DFT results

[r2SCAN] K2B2ZrO6 (R-3m) (remark: doubtful): direction-averaged hole mass mh (harmonic mean) = 1.755 m₀
[PBE+D3(BJ)] ordered Zr0.5Ti0.5Te2 (P2/m), atomically thin sheet, 3 ML: energy of cleavage = 0.65 J m⁻²
[r²SCAN+D3(BJ)] Au2CuSn3 (Cmc21), As-for-Sn substitution (next to 4 Au and 2 Cu), 16.7% As-doped: density of electronic states g(E) within roughly 0.4 eV on either side of the Fermi level = 0.351 states/eV per atom
[PBE] ordered TaW0.5Mo1.5 (Amm2), (0 1 0) surface, 6.9 Å thick film: surface formation energy = 2.83 J m⁻²
[HSE06] Pb2SnSe3 (P-3m1), (11-20) surface, 8.6 Å thick film: conduction band minimum below the vacuum level = 3.39 eV
[PBEsol] Mn2FeNi (P4/mmm), (1 1 0) surface, 4.0 Å thick film: work function φ = 4.28 eV
[PET-OMAD-S (machine-learned potential)] SnCdTe2 (R-3m), neutral vacancy on the Te sublattice, 28-atom supercell, referenced to the pure elements: ΔEf = 1.67 eV
[MACE-MPA-0 (machine-learned potential)] CrB-type ZrNi, (1 1 0) surface, 6.3 Å thick film: surface formation energy = 1.87 J m⁻²
[PBEsol] Ti2MnOs (Fm-3m): density of electronic states g(E) within roughly 0.4 eV on either side of the Fermi level = 0.703 states/eV per atom
[r2SCAN] B20 PtAl (remark: doubtful: it includes the strain energy of another functional's geometry): formation energy per atom = -1.09 eV per atom [measured: formation enthalpy = -199.9 kJ/mol (quoted from the de Boer and Pretorius compilations)]
[HSE06] ordered Hf0.5Ti0.5O2 (P2/c), (0 0 1) surface, 10.2 Å thick film: conduction band minimum below the vacuum level = 3.34 eV
[PBEsol] Ga3AlN2P2 (P3m1): a = 3.478 Å, c lattice constant = 11.66 Å
[HSE06] Ag2GeS3 (Cmc21): calculated smallest direct gap = 1.716 eV [measured: smallest direct gap = 2.13 eV (powder, UV-vis diffuse reflectance)]
[PBE] RuCo5Ni (Cm), (010) surface, 6.3 Å film: work function φ = 4.53 eV
[PW91] B1 NaH: longitudinal wave speed cL in a polycrystal = 5.880 km/s, vt (polycrystal) = 3.695 km/s, θD from elastic constants = 501.9 K
[PBE] ordered AlAs0.5Sb0.5 (R3m), (11-20) surface, 6.3 Å thick film (remark: doubtful: the gap is so narrow that the bands may be crossed or inverted): calculated smallest direct gap = 0.081 eV